DFT results

NbF5 (space group C2/m)
functional: HSEsol
remark: it relaxed far from the starting structure
lattice constant a: 10.151 Å
lattice constant b: 14.918 Å
length of lattice vector c: 5.527 Å
lattice parameter β: 94.03 deg
measured: a = 9.627, b = 14.456, c = 5.128 Å (293 K, powder XRD, on the paper's own axes)

Ta2AlC MAX phase (space group P63/mmc)
functional: PBE0
lattice constant a: 3.079 Å
length of lattice vector c: 13.863 Å
measured: a = 3.07, c = 13.8 Å (MAX phase)

α-Co (space group P6_3/mmc, #194)
functional: vdW-DF2
lattice constant a: 2.554 Å
length of lattice vector c: 4.122 Å
measured: a = 2.507, c = 4.072 Å (hcp, 298 K)

spinel Cr2ZnO4
functional: DFT (r2SCAN)
lattice constant a: 8.322 Å
measured: a = 8.327 Å (spinel, X-ray diffraction)

Mo2C (space group Pbcn, #60)
functional: B3LYP
lattice constant a: 4.736 Å
lattice constant b: 6.071 Å
length of lattice vector c: 5.254 Å
measured: a = 4.733, b = 6.029, c = 5.205 Å (orthorhombic beta phase, 300 K, Pbcn setting, powder XRD, on the paper's own axes)

K2Te (space group Fm-3m)
functional: BLYP
lattice constant a: 8.356 Å
measured: a = 8.168 Å (antifluorite)

GaYBa2Te5 (space group Cmc2_1, #36)
functional: vdW-DF-cx
lattice constant a: 4.454 Å
lattice constant b: 19.962 Å
length of lattice vector c: 13.908 Å
measured: a = 4.441, b = 20.035, c = 14.053 Å (153 K, diffraction, on the paper's own axes)

B2 TlCl
functional: vdW-DF-cx
lattice constant a: 3.785 Å
measured: a = 3.842 Å